According to LDA, the V$_\text{Ga}^{0}$ defect (3-fold site) in Ga$_{2}$CS in R3m (28-atom simulation cell) (remark: doubtful) has a total spin magnetic moment of the cell of 1 μB. According to HSE06@PBE, a two-dimensional (2D) nanosheet of BiSbTe$_{3}$ in R3m (thickness 1 layer) (remark: doubtful) has a VBM depth below vacuum of 5.30 eV. According to HSE03, MnB2VO6 in R-3 has a max. atomic spin moment m$_{s}$ of 4.043 μB. According to PBEsol+D3(BJ), In3GaSe2S2 in P3m1 has an electron effective mass of 0.10 m0. At the RPBE level, Mo$_{3}$VN$_{4}$ in P-3m1 shows a density of states N(E) averaged over approximately E$_{F}$ ± 0.4 eV of 0.421 states/eV per atom. At the PW91 level, the (001) surface of MoGe2 in Pnma (8.5 Å film) (remark: doubtful: it includes the strain energy of another functional's geometry) shows a surface energy of 2.20 J m-2. At the MACE-MPA-0 (machine-learned potential) level, GaBAs$_{2}$ in P3m1 shows an average volume per atom of 18.7 Å³ per atom. According to HSE06@PBE, CsTlClBr in P4mm has a theoretical lowest direct bandgap of 3.692 eV. At the PBE level, a thin film exposing the (11-20) face of AlGaSr (film thickness ~11 Å) shows an electron work function of 3.60 eV. According to PBE, AlAg in P2/m has an average volume per atom of 17.0 Å³ per atom. When AlAg (R-3m) is measured, the volume is 17.18 Å³/atom (diffraction). According to WC, a tetragonal LaOCl(1 0 0) slab (8.3 Å thin film) has an electron affinity χ of 1.53 eV. At the PBE+D3(BJ) level, LaTe$_{3}$ in Cmcm shows an enthalpy of formation of -1.11 eV/atom. According to HSE06@PBE, a ZnCd$_{3}$Se$_{4}$(0 1 0) slab in Cm (6.3 Å thin film) has a theoretical lowest direct bandgap of 2.690 eV. According to PBEsol, SnPb$_{2}$GeCl$_{8}$ in P2/m has an electron effective mass of 0.47 m0. At the PET-MAD-S 1.6 (machine-learned potential) level, a SnTiSr$_{2}$O$_{6}$(1 0 0) slab in I4/m (8.5 Å thin film) shows a surface energy of 1.29 J m-2. According to PET-OMat-S (machine-learned potential), the V$_\text{N}^{0}$ defect in willemite-II Si$_{3}$N$_{4}$ (supercell of 28 atoms, under silicon-rich conditions) has a formation enthalpy of 2.68 eV. At the MACE-MPA-0 (machine-learned potential) level, the In$_\text{Na}^{0}$ defect in InNaOS in Pmm2 (32-atom cell, chemical potentials of the pure elements) shows a formation enthalpy of 1.50 eV. At the PBE level, SbTaO$_{4}$ in Pnna shows an average volume per atom of 14.1 Å³ per atom. Experiment gives it a volume of 13.37 Å³/atom (diffraction). According to PBEsol, GaIn$_{8}$La$_{6}$Ge in I4/m has a theoretical electronic band gap of 0.00 eV. At the SevenNet-l3i5 (machine-learned potential) level, a neutral N-on-Ga antisite in InGaAl2N4 in Cm (32-atom cell, from the pure elements) shows a formation enthalpy of 5.97 eV. At the GFN1-xTB (tight binding) level, MoNbS$_{2}$Se$_{2}$ in Pm shows a density of states N(E) averaged over approximately E$_{F}$ ± 0.4 eV of 0.648 states/eV per atom. According to revTPSS, MoZrNa$_{2}$O$_{6}$ in R3 (remark: doubtful: it includes the strain energy of another functional's geometry) has an enthalpy of formation of -2.34 eV/atom. According to PBE, the (001) surface of rutile VO2 in P42/mnm (4.3 Å film) has an average nearest-neighbour interatomic distance of 1.811 Å, a z$_{max}$ − z$_{min}$ of the slab's atomic positions of 2.757 Å and a minimum atomic pair distance r$_{min}$ of 1.799 Å. According to LDA, a two-dimensional (2D) nanosheet of WS$_{2}$ in P6$_{3}$/mmc (2-layer) has an electron effective mass of 0.59 m0.